Simulation summary

| Formula | Space group | Method | Volume [Å3/atom] | observed |
|---|---|---|---|---|
| YCu$_{2}$Al$_{5}$ | #71 | r2SCAN meta-GGA | 16.7 | - |
| SrGaSnH | #156 | r2SCAN meta-GGA | 22.1 | volume 22.59 Å³/atom (diffraction) |
| BaSrCa | #42 | r2SCAN meta-GGA | 55.6 | - |
| Ca$_{3}$InN | #221 | r2SCAN meta-GGA | 23.9 | - |
| La$_{5}$Cu | #12 | r2SCAN meta-GGA | 33.5 | - |
| V6PtSn | Pm-3 | r2SCAN meta-GGA | 14.6 | - |
| TiCuGa | #194 | r2SCAN meta-GGA | 14.3 | - |
| RbK5F6 | C2/m, monoclinic | r2SCAN meta-GGA | 19.4 | - |